DFT results

## Sr4Ta2O9 (P63/m)
r²SCAN+rVV10 results
cell volume per atom: 15 Å³ per atom

## Ag5Au (Pmmm)
MACE-MPA-0 (machine-learned potential) results
cell volume per atom: 18 Å³ per atom

## ordered Sr0.5Ca0.5O (Pnma)
r²SCAN+D3(BJ)-ATM results
cell volume per atom: 16 Å³ per atom

## Pb2AlNbO6 (P4/mmm)
r²SCAN+rVV10 results
cell volume per atom: 12 Å³ per atom

## Mo2RhPt (Pmmm)
DFT (r2SCAN) results
cell volume per atom: 15 Å³ per atom

## zinc-blende ZnSe, +2% biaxial strain in the (110) plane
Stillinger-Weber (force field) results
cell volume per atom: 23 Å³ per atom
measured: unstrained ZnSe (F-43m): volume = 22.76 Å³/atom (diffraction)

## LaTi2NiPd (I4mm)
DFT-PBEsol results
cell volume per atom: 19 Å³ per atom

## ordered ZrTe0.75Se1.25 (Cm)
rVV10 results
cell volume per atom: 28 Å³ per atom

## MnNi7 (Fm-3m), -2.25% biaxial strain in the (001) plane
DFT-PBEsol results
cell volume per atom: 10 Å³ per atom

## TiSi5C6 (P3m1)
GFN1-xTB (tight binding) results
cell volume per atom: 11 Å³ per atom

## ordered Sc0.5Al0.25Ga0.25N (C2/m)
r²SCAN+SOC results
cell volume per atom: 10 Å³ per atom

## Ca3CdO4 (Pmmm), -0.5% biaxial strain in the (001) plane
PET-OMAD-S+D3(BJ) (machine-learned potential) results
cell volume per atom: 13 Å³ per atom

## AlB3N4 (P-4m2), +1.2% biaxial strain in the (001) plane
DFT (r2SCAN) results
cell volume per atom: 7 Å³ per atom

## YSc2AlN4 (Pm)
rMS-RPBEl results
cell volume per atom: 14 Å³ per atom

## ordered Sr0.8Ca0.2S (I4/mmm)
AM05 results
cell volume per atom: 26 Å³ per atom

## BaCaBiF (P4/nmm)
r²SCAN+SOC results
cell volume per atom: 31 Å³ per atom